| formula | space group | system | experiment | method | remark | result |
|---|---|---|---|---|---|---|
| Ga3Al3P4Sb2 | Pmm2, orthorhombic | As_Sb defect (next to 4 Ga), 1 in 4 | - | HSE06@PBE | - | computed widest band gap in the vicinity of the Fermi level 1.432 eV; computed gap between the highest occupied and lowest unoccupied levels 1.432 eV |
| NaH3SO5 | Cc | N substituting for O (site 5 of 5), 5% N | - | PBE0@PBE | doubtful | computed widest band gap in the vicinity of the Fermi level 5.342 eV |
| magnesium zinc oxide (MgZn2O3) | Pmm2, orthorhombic | Y_Mg defect, 1 in 8 | MgZn2O3 (alloy, P63mc): band gap = 3.99 eV (film, optical transmission) | GGA-PBE | - | computed widest band gap in the vicinity of the Fermi level 1.268 eV; computed gap between the highest occupied and lowest unoccupied levels 0.000 eV |
| Pb2ZrTiO6 | Pm | neutral H interstitial, 30-atom cell | - | GGA-PBEsol | doubtful | computed widest band gap in the vicinity of the Fermi level 2.495 eV |
| LaTaO4 | Cmc21 | - | - | HSE06@PBE | - | computed widest band gap in the vicinity of the Fermi level 5.296 eV; computed gap between the highest occupied and lowest unoccupied levels 5.296 eV |
| barium lead zirconium oxide (BaPbZr2O6) | Pmm2, orthorhombic | - | - | HSE06@PBE | - | computed widest band gap in the vicinity of the Fermi level 4.823 eV; computed gap between the highest occupied and lowest unoccupied levels 4.823 eV |
| ordered HgAl1.5In0.5Se4 | C2, monoclinic | - | - | GGA-PBEsol | - | computed widest band gap in the vicinity of the Fermi level 1.234 eV; computed gap between the highest occupied and lowest unoccupied levels 1.234 eV |
| GeSi5N8 | Pm | - | - | HSE06@PBE | - | computed widest band gap in the vicinity of the Fermi level 5.439 eV; computed gap between the highest occupied and lowest unoccupied levels 5.439 eV |
| SnGe4Si7 | P1 | - | - | HSE06@PBE | - | computed widest band gap in the vicinity of the Fermi level 0.780 eV; computed gap between the highest occupied and lowest unoccupied levels 0.780 eV |
| Cd2SeTe | P-4m2 | - | - | LAK | - | computed widest band gap in the vicinity of the Fermi level 1.111 eV; computed gap between the highest occupied and lowest unoccupied levels 1.111 eV |
| Na3SbO4 | P2/c | N substituting for O (5-fold site), 6.25% N | - | HSE06@PBE | - | computed widest band gap in the vicinity of the Fermi level 2.466 eV; computed gap between the highest occupied and lowest unoccupied levels 2.466 eV; cell spin magnetic moment 1 μB; largest on-site spin moment 0.291 μB |
| trigonal Cs3Sb2Br9 | P-3m1 | - | optical gap = 2.31 eV (layered vacancy-ordered perovskite, powder, UV-vis reflectance) | HSE | - | computed widest band gap in the vicinity of the Fermi level 2.594 eV; computed gap between the highest occupied and lowest unoccupied levels 2.594 eV |
| Zr2Sn2S5Se3 | Cm | neutral Se-on-Sn antisite (next to 5 S and 1 Se), 24-atom cell | - | HSE | - | computed widest band gap in the vicinity of the Fermi level 0.683 eV; computed gap between the highest occupied and lowest unoccupied levels 0.683 eV |
| Ga2AlN3 | Cm | neutral Ga vacancy (site 4 of 4), 24-atom cell | Ga2AlN3 (alloy, P63mc): band gap = 4.09 eV (film, photoluminescence peak) | PBE+D3(BJ) | - | computed widest band gap in the vicinity of the Fermi level 1.537 eV; computed gap between the highest occupied and lowest unoccupied levels 0.000 eV |
| ordered Ge0.25Si0.75O2 | C2/m, monoclinic | Al_Si defect (site 2 of 2), 16.7% Al | - | PBE+D3 | - | computed widest band gap in the vicinity of the Fermi level 3.883 eV; computed gap between the highest occupied and lowest unoccupied levels 0.000 eV |
| ordered Hf0.5Zr0.5O2 | C2/m, monoclinic | V_O^× defect (next to 3 Zr), 36-atom cell | - | HSE | - | computed widest band gap in the vicinity of the Fermi level 3.693 eV; computed gap between the highest occupied and lowest unoccupied levels 2.051 eV |